Calculated properties

Calculations on Ni<sub>7</sub>Mn<sub>8</sub>O<sub>24</sub> (space group P3) with HSE06 yield an average volume per atom of 9 Å³/atom.
Calculations on Sr<sub>2</sub>HfS<sub>4</sub> (space group Pbam) with HSE06 yield a calculated minimum direct energy gap of 2.39 eV.
With r²SCAN, we obtain for RhHfO5B (space group P-421m, tetragonal) a calculated energy band gap of 1.7 eV.
Calculations on SnRu<sub>7</sub>O<sub>16</sub> (space group Cmmm) (double counting: fixed, bands: pbesol, kelvin: 600) with PBEsol+DMFT at 600 K with a fixed double counting, paramagnetic yield a gap in the paramagnetic DMFT spectral function of 0.0 eV, a m*/m<sub>DFT</sub> from DMFT of 1.69, a γ<sub>DMFT</sub> per f.u. of 78.5 mJ/(mol K²), a DMFT long-time local moment along one axis in the paramagnetic state, maximum over sites of 0.75 μ_B and a maximum DMFT instantaneous local moment √⟨m_z²⟩ of 1.70 μ_B.
With r²SCAN, we obtain for a (213)-oriented surface of Ti<sub>2</sub>MoFe<sub>6</sub> (space group I4<sub>1</sub>/amd) a γ<sub>surf</sub> of 2.6 J/m2.
Calculations on NaSrMgBiTe (space group P4/nmm) with HSE06 with spin-orbit coupling yield a calculated energy band gap of 0.8 eV.
Calculations on CuLa2SiN4 (space group P4mm, tetragonal) with r²SCAN yield a crystal density of 6.81 g/cm³, a ΔE vs. competing phases of 325 meV atom⁻¹, a cohesive energy of 5.38 eV/atom and a total DOS at the Fermi energy of 0.20 per eV per atom.
Calculations on PdGaF7 (space group C2) with r2SCAN+rVV10 yield a net magnetic moment μ of 0.0 Bohr magnetons per atom.
Calculations on MgZnSnSb<sub>2</sub>Te (space group P3m1) with r2SCAN+rVV10 yield a crystal density of 5.02 g/cm³, a ΔE vs. competing phases of 62 meV atom⁻¹, a cohesive energy of 2.85 eV/atom and a total DOS at the Fermi energy of 0.05 per eV per atom.
With r²SCAN, we obtain for Mn2Ag (space group I4/mmm) a calculated energy band gap of 0.0 eV.
In the lab, MnF2 (P42/mnm) shows a shear modulus of 30.8 GPa (rutile, 298 K, Hill average from single-crystal elastic constants, ultrasonic pulse). Calculations on rutile manganous fluoride (space group P4<sub>2</sub>/mnm) with r²SCAN yield a G of 29 GPa and an elastic modulus of 79 GPa.
In the lab, Fe5Si3 (P63/mcm) shows a volume of 11.58 Å³/atom (diffraction). Calculations on Fe5Si3 (space group I4/mcm) (no spin) with r²SCAN yield an average volume per atom of 11 Å³/atom.
Calculations on YNb3O6 (space group P-62m) with r²SCAN yield a net magnetic moment μ of 0.0 Bohr magnetons per atom.
Calculations on YNiHfN<sub>3</sub> (space group C2) with r²SCAN yield a calculated energy band gap of 0.3 eV.
With r2SCAN+rVV10, we obtain for GdZrO4 (space group Pbam) a calculated energy band gap of 4.4 eV.
Calculations on the (211) surface of Mo3Fe (space group Pm-3n) with PBEsol yield a γ<sub>surf</sub> of 3.2 J/m2.
Calculations on In<sub>3</sub>Ge<sub>2</sub> (space group R-3m) with r²SCAN yield an average volume per atom of 27 Å³/atom.
Calculations on GdCd<sub>4</sub>O(BO<sub>3</sub>)<sub>3</sub> (space group Cm) with r²SCAN yield a net magnetic moment μ of 0.0 Bohr magnetons per atom.
With r²SCAN, we obtain for the (10-12) surface of SrBeSi (space group P63/mmc) an E<sub>vac</sub> − E<sub>F</sub> of 3.2 eV.
With r²SCAN, we obtain for Sr<sub>11</sub>Ru<sub>10</sub>O<sub>33</sub> (space group P-1) a G of 81 GPa and an elastic modulus of 208 GPa.
With r²SCAN, we obtain for Zr<sub>2</sub>Cr<sub>3</sub>Si<sub>5</sub> (space group P1) a net magnetic moment μ of 0.0 Bohr magnetons per atom.
Calculations on Hf<sub>4</sub>Zr<sub>3</sub>N (space group I4/mmm) with r²SCAN yield a formation energy of -0.4 eV/atom.
Calculations on Lu<sub>2</sub>Mn<sub>3</sub>Si (space group R-3m) with r²SCAN yield an average volume per atom of 18 Å³/atom.
With r²SCAN, we obtain for Fe<sub>3</sub>Ru<sub>3</sub>Ag (space group C2/m) an average volume per atom of 14 Å³/atom.